compound & space group & theory & result & expt. \\
\hline
Ga₂MgSiN₄ & #31 & DFT-HSE06 & theoretical lowest direct bandgap 4.53 eV; theoretical band-gap energy (incl. SOC) 4.45 eV & - \\
Cd2SnGeP4 & I-4 & DFT-HSE06 & theoretical lowest direct bandgap 1.41 eV & - \\
AlCuSeS & #24 & DFT-HSE06 & theoretical lowest direct bandgap 2.67 eV; theoretical band-gap energy (incl. SOC) 2.65 eV & - \\
SrGeO₃ & #14 & DFT-HSE06 & theoretical lowest direct bandgap 5.14 eV & SrGeO3 (cubic perovskite, Pm-3m): smallest direct gap = 3.5 eV \\
Zn3Al2S6 & R3 & DFT-HSE06 & theoretical lowest direct bandgap 3.77 eV & - \\
PbSnO4 & I-4 & DFT-HSE06 & theoretical lowest direct bandgap 2.63 eV & - \\
HgNaF₃ & #161 & DFT-HSE06 & theoretical lowest direct bandgap 3.41 eV & - \\
In2Se2S & I41md & DFT-HSE06 & theoretical lowest direct bandgap 2.35 eV & - \\
Y₄Sr₃O₉ & #155 & DFT-HSE06 & theoretical lowest direct bandgap 4.95 eV & - \\
Sc₃BiO₇ & #63 & DFT-HSE06 & theoretical lowest direct bandgap 3.53 eV; mass density 5.77 g cm⁻³; formation energy ΔEcp relative to the most competing phases 153 meV per atom & - \\
CdAlBiTe & R3m & HSE06+D3 & theoretical lowest direct bandgap 0.88 eV; mass density 6.22 g cm⁻³; formation energy ΔEcp relative to the most competing phases 38 meV per atom & - \\
SnZn₃Cs₂P₄ & #21 & DFT-HSE06 & theoretical lowest direct bandgap 0.90 eV & - \\
SrSi₂O₅ & #64 & DFT-HSE06 & theoretical lowest direct bandgap 6.23 eV; theoretical band-gap energy (incl. SOC) 6.23 eV & - \\
ZrBaTe₃ & #62 & DFT-HSE06 & theoretical lowest direct bandgap 0.32 eV; mass density 5.99 g cm⁻³; formation energy ΔEcp relative to the most competing phases 21 meV per atom & - \\
MoMgYNaO₆ & #4 & DFT-HSE06 & theoretical lowest direct bandgap 4.12 eV & - \\
ZnCdMg₂S₄ & #31 & DFT-r2SCAN & theoretical lowest direct bandgap 3.00 eV & - \\